According to MACE-MPA-0 (machine-learned potential), GeTiW (P-62m, no. 189) (-1% biaxial strain in the (11-20) plane) has an atomic volume of 15.6 Å^3/atom.
At the LDA level, CoIrMoNi (Pmmm, no. 47) shows an atomic volume of 12.1 Å^3/atom.
At the SevenNet-l3i5 (machine-learned potential) level, ordered Al0.5Ga0.5P (P4/mmm, no. 123) shows an atomic volume of 16.3 Å^3/atom.
At the r²SCAN level, ordered InP0.875As0.125 (Cm, no. 8) (-3% biaxial strain in the (010) plane) shows an atomic volume of 25.1 Å^3/atom.
At the LDA level, ordered Sn0.5Si0.5C (P-4m2, no. 115) shows an atomic volume of 12.6 Å^3/atom.
According to r²SCAN, Ge2Si4W3 (Cm, no. 8) has an atomic volume of 14.0 Å^3/atom.
At the WC level, GeSi3 (P21/m) (at 4.5 GPa) shows an atomic volume of 19.8 Å^3/atom.
At the rSCAN level, HgPbS2 (P3m1, no. 156) shows an atomic volume of 30.5 Å^3/atom.
At the MACE-MPA-0 (machine-learned potential) level, ordered Sn0.5Ge0.25Si0.25 (R3m, no. 160) shows an atomic volume of 28.3 Å^3/atom.
At the GGA-PBE level, BiGaO3 (R-3c, no. 167) shows an atomic volume of 12.1 Å^3/atom.
According to GGA-PBE, Nowotny–Juza lithium zinc phosphide (+1% biaxial strain in the (001) plane) has an atomic volume of 16.0 Å^3/atom. In experiments on unstrained LiZnP (F-43m), the volume is 16.08 Å³/atom (diffraction).
At the GGA-PBEsol level, Co2HfSi2 (I4/mmm, no. 139) shows an atomic volume of 13.0 Å^3/atom.
At the LDA level, ordered In0.875Ga0.125As (Pm, no. 6) shows an atomic volume of 26.8 Å^3/atom.
According to GGA-PBEsol, RbLaAsCl (R3m) has an atomic volume of 32.8 Å^3/atom.
According to LDA, NaYF4 (R-3m) has an atomic volume of 12.9 Å^3/atom.
According to PET-OMat-S (machine-learned potential), AuCrTe2 (P-3m1, no. 164) has an atomic volume of 23.7 Å^3/atom.